Computed values

Q: What does PET-OMAD-S (machine-learned potential) give for AlIn2Sb3 (P3m1)?
A: The volume per atom is 32.6 Å³ per atom.

Task: estimate the LDA result for 4H-Ag (+2% biaxial strain in the (0001) plane, other dimensions held).
Answer: lowest ω_opt(Γ) (< 0 if imaginary) 54.34 cm-1

Q: What does PBEsol give for Mg2Cd3Se5 (Cm)?
A: The mean separation ⟨d⟩ between selenium and its 4 closest neighbors is 2.608 Å.

Task: estimate the PBEsol result for Al3GaO4 (C2).
Answer: volume per atom 12.8 Å³ per atom

Task: estimate the PBEsol+D3(BJ) result for NaBC (P-6m2).
Answer: volume per atom 9.2 Å³ per atom

Q: What does vdW-DF-cx give for ZnSrO2 (P3121)?
A: The harmonic mean of the directional hole effective masses is 2.907 mₑ.

Q: What does rev-vdW-DF2 give for HfSnS2Se2 (P-3m1) (-1.5% biaxial strain in the (0001) plane)?
A: The volume per atom is 23.4 Å³ per atom.

Q: What does MACE-MPA-0 (machine-learned potential) give for Co2C (Pnnm) (-2.4% uniaxial strain along [100])?
A: The lowest ω_opt(Γ) (< 0 if imaginary) is 94.29 cm-1.

Task: estimate the HSE06 result for Fe3Pt (R-3m).
Answer: volume per atom 13.5 Å³ per atom
Experimentally, Fe3Pt (Pm-3m) has a volume of 12.97 Å³/atom (diffraction).

Q: What does PBEsol give for Al4Ag3CuMg4 (P2/m)?
A: The isotropic aggregate V_P is 5.485 km s⁻¹, the transverse acoustic velocity v_T in polycrystalline form is 3.072 km s⁻¹ and the Debye temperature from elastic constants is 393.8 K.

Q: What does HSE06 give for RbMgBi (P4/nmm)?
A: The calculated minimum direct band gap is 0.955 eV.

Task: estimate the r²SCAN result for Al2NiFe (P4/mmm) (on the lattice of FePdAl2) (remark: without LO-TO splitting).
Answer: highest phonon wavenumber at q = 0 (without LO–TO splitting) 337 cm-1

Q: What does r²SCAN give for ZrC (P6/mmm)?
A: The formation enthalpy is -0.25 eV atom⁻¹.
In the lab, ZrC (NaCl type, Fm-3m) shows a formation enthalpy of -0.954 eV/atom (298 K).

Task: estimate the PET-OMAD-S (machine-learned potential) result for HfCdAg2Se2Te2 (Fmm2).
Answer: isotropic shear modulus μ (Hill approximation) 7.26 GPa, Hill-averaged Young's modulus 20.73 GPa, isotropic Poisson ratio (VRH) 0.428, isotropic aggregate V_P 2.991 km s⁻¹, transverse acoustic velocity v_T in polycrystalline form 1.060 km s⁻¹ and Debye temperature from elastic constants 116.0 K

Task: estimate the HISS result for TlLi3 (Fm-3m) (+0.5% biaxial strain in the (111) plane).
Answer: volume per atom 18.8 Å³ per atom
As measured, unstrained TlLi3 (Fm-3m) has a volume of 18.55 Å³/atom (diffraction).

Task: estimate the HSEsol result for Zn3PtCuMg (Amm2).
Answer: volume per atom 15.3 Å³ per atom